Calculated properties

GW (G0W0 from PBE) run on Na2TaNbO6 (R3) finished: theoretical smallest direct gap = 3.985 eV
r2SCAN meta-GGA run on ordered AlAs0.75Sb0.25 (Cm) finished: hole mass (harmonic mean over directions) = 0.301 m_e
DFT-LDA run on R8 silicon, under 2.5 GPa finished: volume = 17.0 Å³/atom [expt.: Si (Fd-3m) at ambient pressure: volume = 20.02 Å³/atom (diffraction)]
rSCAN run on Ti3SeS2 (P-6m2), +1% uniaxial strain along [0001] (remark: doubtful) finished: density of states within about 0.2 eV of the Fermi level = 0.182 states/eV per atom
DFT (PBE) run on ordered AlP0.5As0.5 (R3m), biaxial ε_∥ = +0.75%, (0001) plane finished: energy relative to the unstrained cell = 1.241 meV/atom, mean in-plane stress, positive in tension = 1.228 GPa
DFT (PBE) run on Si6GeC5 (P31m), uniaxial strain ∥ [11-20]: +3% finished: volume = 12.2 Å³/atom
optB88-vdW run on VAsI (P-6m2) (remark: doubtful: it includes the strain energy of another functional's geometry) finished: formation energy = -0.41 eV/atom
WC run on Na4MgCu (I422) finished: volume = 27.5 Å³/atom
HSE06@PBE run on Hf3GeO8 (Pmm2), under 6 GPa finished: theoretical band gap = 3.77 eV
PET-MAD-S 1.6 (machine-learned potential) run on MgCdH3F (Amm2) finished: formation energy = -0.80 eV/atom
r2SCAN meta-GGA run on cubic germanium monosulfide (Fm-3m) finished: volume = 19.6 Å³/atom [expt.: GeS (Pnma): volume = 20.54 Å³/atom (diffraction)]
DFT (PBE) run on WN (P63mc), -3.6% biaxial strain in the (0001) plane, other dimensions held finished: density of states within about 0.2 eV of the Fermi level = 0.615 states/eV per atom, mean Fermi velocity = 4.311 10⁵ m/s, energy relative to the unstrained cell = 64.15 meV/atom, mean in-plane stress, positive in tension = -25.98 GPa
DFT (PBE) run on fluorite-type strontium chloride finished: volume = 29.1 Å³/atom [expt.: volume = 28.30 Å³/atom (diffraction)]
HSE06 hybrid DFT run on HfSiC2 (P3m1), biaxial ε_∥ = -1.5%, (11-20) plane finished: theoretical smallest direct gap = 1.643 eV
PET-MAD-S 1.6 (machine-learned potential) run on Cd2Hg5Se7 (R3m) finished: volume = 29.5 Å³/atom
DFT (PBE) run on Pd6GeSi2 (P-62m) (remark: doubtful: it includes the strain energy of another functional's geometry) finished: formation energy = -0.57 eV/atom
PET-MAD-S 1.6 (machine-learned potential) run on hcp cadmium, uniaxial strain ∥ [11-20]: +0.75% (remark: without LO-TO splitting) finished: highest zone-center phonon = 91 cm-1
DFT (PBE) run on WCo2Al (P4/mmm) finished: formation energy = -0.29 eV/atom
DFT (PBEsol) run on PtCoO2 delafossite, under 6 GPa finished: change in volume = -2.154 %
DFT (PBEsol) run on BaCaTi2O6 (P4/mmm), uniaxial strain ∥ [110]: +1% finished: electron effective mass = 0.56 m_e
r2SCAN meta-GGA run on FeSi-type PtAl, under 4 GPa finished: lattice constant a = 4.847 Å, density = 12.95 g/cm³, mean distance to the nearest neighbour = 2.589 Å, shortest distance from Pt to its first shell of neighbours = 2.589 Å, longest distance from Pt to its first shell of neighbours = 2.608 Å, change in volume = -1.846 % [expt.: PtAl (FeSi type, P213) at ambient pressure: a = 4.863 Å (powder XRD with LaB6 standard); PtAl (P213) at ambient pressure: density = 12.8 g/cm³ (X-ray)]
RPBE run on cubic barium titanate finished: electron effective mass = 0.57 m_e [expt.: BaTiO3 (phase not stated): electron mass = 10 m_e (smallest effective mass, slightly oxygen-deficient)]
r2SCAN meta-GGA run on WMoSe2Te2 (P3m1), biaxial ε_∥ = +1.5%, (0001) plane finished: electron effective mass = 0.51 m_e
DFT (PBEsol) run on Ga3Al3As2Sb4 (Cm), biaxial ε_∥ = -1.6%, (100) plane (remark: doubtful: the gap is so narrow that the bands may be inverted) finished: electron effective mass = 0.12 m_e